First-principles data

LDA predicts that trigonal Sn3Ge3Se5Te in P3m1, trigonal (remark: doubtful: it includes the strain energy of another functional's geometry) has a formation energy from the elements of -0.31 eV atom⁻¹. LDA gives tetragonal Re3FeCo4 in I4/mmm, tetragonal (remark: doubtful: it includes the strain energy of another functional's geometry) a formation energy from the elements of -0.03 eV atom⁻¹. LDA predicts that Ti5WZn2 in I4/mmm has a formation energy from the elements of -0.13 eV atom⁻¹. MACE-MPA-0 (machine-learned potential) predicts that tetragonal Sr2GeO4 in I4/mmm, tetragonal has a formation energy from the elements of -2.58 eV atom⁻¹. PET-OMAD-S (machine-learned potential) predicts that Pb3Si3N8 in P-6 has a formation energy from the elements of 0.03 eV atom⁻¹. rev-vdW-DF2 gives monoclinic MnNiSeS3 in Cm, monoclinic a formation energy from the elements of -0.48 eV atom⁻¹. r²SCAN gives monoclinic Y2Ag2Ga3 in C2/m, monoclinic a formation energy from the elements of -0.49 eV atom⁻¹. r²SCAN gives orthorhombic IrCo6Ti5 in Cmmm, orthorhombic a formation energy from the elements of -0.29 eV atom⁻¹. HSE06 gives monoclinic Ni2AgCu5 in C2/m, monoclinic (remark: doubtful: it includes the strain energy of another functional's geometry) a formation energy from the elements of 0.07 eV atom⁻¹. HSE06 predicts that orthorhombic TiMoNi2Al4 in Pmm2, orthorhombic has a formation energy from the elements of -0.36 eV atom⁻¹. PBEsol predicts that orthorhombic In4N2AsSb in Pmm2, orthorhombic has a formation energy from the elements of 0.19 eV atom⁻¹. PET-MAD-S 1.6 (machine-learned potential) gives rhombohedral Ga7P2Bi2Sb3 in R3m, rhombohedral a formation energy from the elements of -0.17 eV atom⁻¹. LDA predicts that monoclinic Si3GeC4 in Cm, monoclinic (ordered, space group Cm, 42% unlike pairs) (remark: doubtful: it includes the strain energy of another functional's geometry) has a formation energy from the elements of -0.08 eV atom⁻¹. PET-OMAD-S (machine-learned potential) gives BaCu2GeS4 in I222 a formation energy from the elements of -0.80 eV atom⁻¹. HSE06 gives tetragonal TiFePd2 in I4/mmm, tetragonal a formation energy from the elements of -0.59 eV atom⁻¹. HSE06 predicts that triclinic SrCaMg4Cu4 in P-1, triclinic has a formation energy from the elements of -0.08 eV atom⁻¹. HSE06 gives tetragonal CaV2O6 in P4/mmm, tetragonal a formation energy from the elements of -2.48 eV atom⁻¹. Experimentally, CaV2O6 (C2/m) has a formation enthalpy of -2329 kJ/mol (298 K, Kubaschewski's thermochemical tables). r2SCAN+rVV10 predicts that Ga4Ge4Te3S in Pm (remark: doubtful: it includes the strain energy of another functional's geometry) has a formation energy from the elements of -0.32 eV atom⁻¹. WC gives ZrNi2Al5 in I4/mmm (remark: doubtful: it includes the strain energy of another functional's geometry) a formation energy from the elements of -0.61 eV atom⁻¹. r²SCAN gives trigonal LaCu2As2 in P-3m1, trigonal a formation energy from the elements of -0.74 eV atom⁻¹. rSCAN gives V2Rh3 in I4/mmm (remark: doubtful: it includes the strain energy of another functional's geometry) a formation energy from the elements of -0.35 eV atom⁻¹. MACE-MPA-0 (machine-learned potential) predicts that V2GaS4 in Fd-3m (remark: not the ground state) has a formation energy from the elements of -0.82 eV atom⁻¹. MACE-MPA-0 (machine-learned potential) predicts that trigonal CdSnBr6 in P-3, trigonal has a formation energy from the elements of -0.85 eV atom⁻¹. PBEsol gives orthorhombic AgCuHgSnSe4 in Ama2, orthorhombic a formation energy from the elements of -0.18 eV atom⁻¹.